Tb4Se5 in I4/m by r²SCAN+rVV10 => formation energy -2.18 eV/atom
B4 Mo3 Ti3 in Amm2, #38, (013) slab by r²SCAN => surface energy 3.33 J/m2
Al3 B1 C3 in P63/mmc, #194 by r²SCAN+rVV10 => magnetic moment 0.00 μB/atom
RhAs2 in P21/c by r²SCAN => energy of the cheapest swap of two unlike atoms 4.30 eV
La2Co2Te in P63/mmc, (10-12) surface by r²SCAN => surface energy 0.90 J/m2
N1 Zn2 Zr4 in Fd-3m, #227, (111) slab by the study of adsorption in HSE06+D4 (starting from r²SCAN's structures) => adsorption energy of H by HSE06+D4 -1.55 eV
Cu3 H2 Mo2 O10 in P-1, #2, (001) slab by r²SCAN+U => surface energy 0.40 J/m2
K1 O8 V3 in P21/m, #11 by DD-RSH-CAM => calculated band gap 5.02 eV [measured: band gap = 1.91 eV (powder, diffuse reflectance)]
CrSb2 in Pnnm, (101) surface, slab: large by RPBE => adsorption energy of H by RPBE 0.25 eV
KZn4P3 in R-3m by r²SCAN => electronic permittivity by r2SCAN 9.11
Hg2MnBr6 in P-31m by HSE => calculated band gap 2.67 eV
Al6 Lu17 O36 Zr1 in P1, #1 by r²SCAN (remark: the magnetic order is undecided) => magnetic moment 0.02 μB/atom